crystal; space group; case; theory; result; experiment
orthorhombic Co₂AlSn; Cmcm, No. 63; -; PET-OMat-S (machine-learned potential); volume per atom 13.7 Å^3/atom; -
HfMn2Ni9; P4/mmm; +1.5% uniaxial strain along [100]; PBEsol; total magnetic moment per atom 0.74 Bohr magnetons per atom; -
trigonal CaRhO₆Br; P312, No. 149; (0001)-plane biaxial strain: +2.4%; CHGNet 0.3.0 (machine-learned potential); "total energy per atom referenced to zero strain 11.37 meV atom⁻¹; average in-plane stress (tensile positive) 5.538 GPa"; -
Mn2Au3; I4/mmm; -; LDA; formation energy from the elements 0.17 eV per atom; -
tetragonal Pt₉AuSn₂; P4/mmm, No. 123; (001)-plane biaxial strain: +3%; r2SCAN; "a-axis lattice constant 4.122 Å; c 11.56 Å; ρ 18.52 g/cm³; nearest-neighbor distance averaged over all atoms 2.792 Å; min. Sn–1NN distance 2.767 Å; first-shell Sn bond distance (max.) 2.916 Å"; -
MgO2; Pa-3; -; HSE06; calculated Eg 6.51 eV; MgO2 (Pa-3): optical gap 4.41 eV (nanostructure, UV-Vis absorption)
A15 V₃Pt; Pm3̄n, No. 223; -; PBEsol; bulk modulus B 240 GPa; -
Na2Li2IrO4; C2/m; -; PBEsol; formation energy from the elements -1.44 eV per atom; -
tetragonal Co₄Ru₅; I4/mmm, No. 139; -; vdW-DF-cx; electronic density of states near the Fermi level (within about 0.2 eV) 1.236 states/eV per atom; -
monoclinic AgInSn; C2/m, No. 12; -1% uniaxial deformation along [001]; LDA; electronic density of states near the Fermi level (within about 0.2 eV) 0.455 states/eV per atom; -
oxammite (C₂H₁₀N₂O₅); -; -; DD-RSH-CAM; calculated Eg 8.25 eV; -
orthorhombic Y₅ScGa₂O₂; Amm2, No. 38; -; PBEsol; formation energy from the elements -1.53 eV per atom; -
1T-MoS₂; -; external pressure of 2 GPa; r²SCAN+rVV10; "a-axis lattice constant 3.207 Å; c 5.786 Å; ρ 5.156 g/cm³; nearest-neighbor distance averaged over all atoms 2.412 Å; shortest Mo–X distance (X any atom) 2.412 Å"; "MoS2 (P-3m1) at ambient pressure: a = 3.19, c = 5.945 Å (single crystal, 293 K, single-crystal X-ray diffraction); MoS2 (molybdenite, P63/mmc) at ambient pressure: density 4.999 g/cm³"
hexagonal MgCdZnSe₃; P6₃mc, No. 186; -; PBEsol; volume per atom 25.5 Å^3/atom; -
tetragonal NaF₅; I4₁/amd, No. 141; -; GW (G₀W₀@r²SCAN); "onset energy of strong light absorption (abs. coeff. 10/μm) 2.228 eV; reflectance (589 nm) 40.91 %; index of refraction at 589 nm 4.548; k (589 nm) 0.041; index of refraction at 193 nm 0.353; k (193 nm) 0.352"; -
MgScS2; R-3m; -; r2SCAN; Debye temperature from elastic constants 550.6 K; -
cubic FeIr₃; Pm3̄m, No. 221; in the UIr₃ lattice; r²SCAN+SOC; total magnetic moment per atom 1.07 Bohr magnetons per atom; -
tetragonal ZrNi₂Si₂; I4/mmm, No. 139; +2% biaxial strain in (001), no Poisson relaxation; r2SCAN; "nearest-neighbor distance averaged over all atoms 2.410 Å; min. Zr–1NN distance 2.951 Å; first-shell Zr bond distance (max.) 3.077 Å"; -
β-acetonitrile (C₂H₃N); Cmc2₁, No. 36; external pressure of 6 GPa; DD-PBE0; calculated lowest direct bandgap 9.377 eV; -
cubic Rb₂ReCl₆; Fm3̄m, No. 225; -; HSE06; total magnetic moment per atom 0.33 Bohr magnetons per atom; -
orthorhombic SrPdSn₂; Cmcm, No. 63; -; HSE06; formation energy from the elements -0.75 eV per atom; -
Ga₄TeSeS₂; -; two-dimensional (2D) nanosheet, uniaxially strained by -1.5% along a shortest lattice vector; PBEsol; in-plane lateral strain 0.365 %; -
monoclinic Co₄Pd₅Ni; P2/m, No. 10; -; PBEsol; "electronic density of states near the Fermi level (within about 0.2 eV) 1.198 states/eV per atom; spin polarisation of the electronic states near the Fermi level -73.20 %; maximum local spin moment 1.887 μB"; -
FeCoMn; Pnma; -1% uniaxial strain along [010]; r2SCAN; "a-axis lattice constant 4.256 Å; cell length b 3.825 Å; c 7.335 Å; ρ 9.439 g/cm³; nearest-neighbor distance averaged over all atoms 2.374 Å; min. Fe–1NN distance 2.371 Å"; -